Crystal & Symmetry & Case & Functional & Remark & Result & experiment \\
\hline
graphite (C) & #194 & ε$_{biax}$ = -2.4% in the (0001) plane & GFN1-xTB (tight binding) & - & volume 8 A^3/atom & unstrained C (P63/mmc): volume 8.82 Å³/atom (diffraction) \\
LiBi$_{6}$Se$_{8}$ & #148 & - & DFT (PBEsol) & - & E$_{form}$ -0.3 eV per atom & - \\
SbGaNP & #6 & +0.75% strain applied along the [001] axis & MACE-MPA-0 (machine-learned potential) & - & volume 19 A^3/atom & - \\
SiO2 & P6222 & -1% biaxial strain in the (11-20) plane & r2SCAN+D4 & doubtful & directional harmonic mean hole mass ⟨1/m$_{h}$*⟩⁻¹ 2.407 mₑ & - \\
Mg$_{2}$GeSiO$_{6}$ & #9 & - & DFT (PBEsol) & - & minimum distance from O to its nearest neighbors 1.614 Å; distance from O to its farthest first-shell neighbor 1.799 Å & - \\
B2NP & Amm2 & - & PET-OMat-S+D3(BJ) (machine-learned potential) & - & volume 12 A^3/atom & - \\
YScSi$_{2}$O$_{7}$ & #5 & ε$_{biax}$ = +2% in the (001) plane & DFT (PBE) & - & a 6.885 Å; unit-cell edge length b 8.951 Å; c-axis lattice parameter 4.648 Å; D$_{calc}$ 3.586 g/cm3; average distance from each atom to its closest neighbor 1.747 Å; minimum distance from Si to its nearest neighbors 1.643 Å & - \\
AgCd$_{2}$CCl & #123 & - & PBEsol+D3(BJ) & - & volume 17 A^3/atom & - \\
Cr3NiP4O16 & Pm & - & r2SCAN meta-GGA & - & magnetic moment per atom 0.4 μB per atom & - \\
Lu$_{2}$TaNbO$_{8}$ & #71 & - & r2SCAN meta-GGA & - & a 6.403 Å; unit-cell edge length b 6.851 Å; c-axis lattice parameter 7.032 Å; D$_{calc}$ 8.095 g/cm3; average distance from each atom to its closest neighbor 2.014 Å; minimum distance from Ta to its nearest neighbors 1.951 Å & - \\
intermetallic ErNi₉In₂ & P4/mbm, No. 127 & - & DFT (PBE) & - & volume 14 A^3/atom & - \\
ordered Sn$_{0.5}$Ge$_{0.5}$O$_{2}$ & #30 & - & DFT (PBEsol) & doubtful & directional harmonic mean hole mass ⟨1/m$_{h}$*⟩⁻¹ 2.051 mₑ & - \\
GaAl3N4 & P-43m & - & DFT-LDA & without LO-TO splitting & ω$_{max}$(Γ) 716 1/cm & - \\
Co$_{3}$PtSi$_{8}$ & #65 & 4 GPa & PET-OMAD-S (machine-learned potential) & - & volume 13 A^3/atom & - \\
GeBi2Te4 & R-3m & - & rVV10 & - & C$_{13}$ 23.92 GPa; C$_{33}$ 45.43 GPa; C$_{44}$ 26.98 GPa & - \\
Sn$_{3}$Zn$_{2}$S$_{5}$ & #139 & - & SevenNet-l3i5 (machine-learned potential) & - & volume 22 A^3/atom & - \\
TlInAsCl & #69 & - & DFT (PBE) & - & volume 30 A^3/atom & - \\
Si2N2O & Cmc21 & +1.5% biaxial strain in the (010) plane & HSE06 hybrid DFT & - & calculated band-gap energy 6.2 eV & - \\
Cu$_{2}$InAlO$_{4}$ & #12 & ε$_{biax}$ = +1% in the (010) plane & PBE+U+D3 & - & calculated smallest valence-to-conduction band gap at the same k-point 1.361 eV & - \\
8H-SiC & - & ε$_{biax}$ = +1.6% in the (0001) plane & PBE+D3 & - & calculated band-gap energy 1.7 eV & unstrained SiC (8H, P63mc): band gap 2.86 eV (indirect, exciton gap) \\
B2NSb & R3m & - & MACE-MPA-0 (machine-learned potential) & doubtful: it relaxed to a cell whose proportions differ from the given one's by over 8% & volume 11 A^3/atom & - \\
CaZnSn$_{2}$ & #123 & - & DFT (PBEsol) & doubtful & ⟨v$_{F}$⟩ 6.652 10⁵ m/s & - \\
NaLiNb2O6 & R32 & - & DFT-LDA & - & calculated smallest valence-to-conduction band gap at the same k-point 2.240 eV & - \\
Hf3SiNb2N6 & P-3m1 & - & PET-OMat-S (machine-learned potential) & - & volume 11 A^3/atom & - \\